compound	symmetry	system	method	remark	result	experimental value
Pb₃Si₃N₈	Pm	-	DFT-r2SCAN	-	calculated band gap 0.00 eV	-
Cd₂ZnS₃	P3m1	-	Stillinger-Weber (force field)	-	cell volume per atom 23.0 Å³/atom	-
HfZr₃O₈	P-42m	-	DFT-PBE	-	calculated band gap 4.17 eV	-
GaAlN₂	Pmn2₁	-	DFT-PBE	-	incompressibility 183 GPa	-
WGeSiO₆	P2	+3% uniaxial strain along [001], other dimensions held	DFT-PBE	-	strain energy Es 4.746 meV per atom; uniaxial stress σ (positive in tension) 3.447 GPa	-
Ti₂NiAl₅	P2	-	EAM (force field)	-	cell volume per atom 16.3 Å³/atom	-
trigonal Te	P3₂21	+3.6% uniaxial strain along [0001]	rev-vdW-DF2	-	strain energy Es 6.267 meV per atom; uniaxial stress σ (positive in tension) 1.693 GPa	-
4H-SiC	P6₃mc	+1% uniaxial strain along [11-20]	HSE03	-	calculated band gap 2.88 eV	unstrained SiC (4H, P63mc): band gap 3.26 eV (below 5 K)
Sr₃MgO₄	P4/mmm	on the lattice of Ca3MgO4	LDA (VWN)	-	calculated Eg (direct) 2.506 eV	-
Mg₂PdZn	P4/mmm	-	revPBE	-	formation energy -0.42 eV/atom	-
Ba₃CoTa₂O₉	C2/m	-	DFT-r2SCAN	-	net spin moment 0.20 μB per atom	Ba3CoTa2O9 (hexagonal (trigonal) triple perovskite, P-3m1): saturation moment per atom 0.1033 μB (powder, 2.1 K, magnetisation isotherm)
Sn₂Si₃C₂Ge₃	R3m	+2.4% biaxial strain in the (0001) plane	DFT-PBE	-	mean density of states in a window of roughly ±0.2 eV centred on EF 0.058 states/eV per atom; strain energy Es 11.09 meV per atom; average in-plane stress (tensile positive) 3.697 GPa	-
Zr₂Al₃C₄	P6₃/mmc	-	PET-MAD-S 1.6 (machine-learned potential)	-	formation energy -0.65 eV/atom	-
ZrTe₂	-	sheet, +6% biaxial strain in its plane	PET-OMAD-S (machine-learned potential)	without LO-TO splitting	top zone-centre optical mode 202 cm⁻¹	-
HfMoP₂	Imm2	-	DFT-PBE	-	a 3.261 Å; lattice constant b 3.423 Å; cell length c 11.58 Å; crystallographic density Dx 8.647 g/cc; ⟨dNN⟩ 2.507 Å; shortest Hf–neighbor distance in the first coordination shell 2.587 Å	-
AgNO₃	R3m	-	DFT-r2SCAN	-	a 5.089 Å; cell length c 8.119 Å; crystallographic density Dx 4.647 g/cc; ⟨dNN⟩ 1.533 Å	AgNO3 (Pbca): density 4.352 g/cm³ (292 K)
SrHfTe₆	-	sheet	revPBE	-	mean density of states in a window of roughly ±0.2 eV centred on EF 0.360 states/eV per atom	-
NaMnH₃	Pm-3m	-	DFT-PBE	not the ground state	largest single-site spin moment (m_max) 3.683 μ_B	-
MoSeTe	P-3m1	+2.4% biaxial strain in the (0001) plane, other dimensions held	PBE0@PBE	-	calculated band gap 1.53 eV	-
HfZrSi₂O₈	I-4	-	HSE06@PBE	-	calculated band gap 6.39 eV	-
ScZnTl	P6₃/mmc	-	r2SCAN+D3(BJ)-ATM	-	cell volume per atom 19.9 Å³/atom	-
L12 Cu₃Ag	Pm-3m	+2% biaxial strain in the (001) plane	EAM (force field)	without LO-TO splitting	top zone-centre optical mode 232 cm⁻¹	-
BiSbSe3	-	sheet	DFT-PBE	-	E_vac − E_VBM 5.64 eV	-
PtNi3Al4	Cmmm	-	LAK	doubtful: it includes the strain energy of another functional's geometry	formation energy -0.70 eV/atom	-
HfSn3O8	P-42m	at 6 GPa	DFT-r2SCAN	-	calculated band gap 2.67 eV	-
HfSiO₄	P-6m2	-4.5% biaxial strain in the (0001) plane	DFT-PBEsol	without LO-TO splitting	top zone-centre optical mode 1197 cm⁻¹	unstrained HfSiO4 (I41/amd): highest zone-centre phonon 1022 cm⁻¹ (powder, Raman spectroscopy)
PtCu6	R-3m	-1% biaxial strain in the (0001) plane	PET-OMat-S (machine-learned potential)	-	strain energy Es 2.271 meV per atom; average in-plane stress (tensile positive) -2.958 GPa	-
W₄MoN₅	P-6m2	+1.6% biaxial strain in the (0001) plane	DFT-PBEsol	-	cell volume per atom 10.3 Å³/atom	-
CaMnPb₂	I-4m2	-	DFT-PBE	-	a 4.553 Å; cell length c 20.86 Å; crystallographic density Dx 7.826 g/cc; ⟨dNN⟩ 3.051 Å; shortest Pb–neighbor distance in the first coordination shell 2.837 Å; d_max from Pb to its first coordination shell 3.564 Å	-
BaSrZn₂O₂S₂	Amm2	-2.25% biaxial strain in the (001) plane	DFT-HSE06	-	calculated band gap 3.39 eV	-
GaTe	-	sheet	PBEsol+D3	-	calculated Eg (direct) 2.041 eV	-
NiFe	Pm-3m	-	LAK	-	mean density of states in a window of roughly ±0.2 eV centred on EF 1.427 states/eV per atom; spin polarisation near the Fermi level -79.76 %; largest single-site spin moment (m_max) 3.238 μ_B	Fe0.5Ni0.5 (alloy, Fm-3m): ordered moment 2.6 μB (for Fe, neutron diffraction and magnetometry)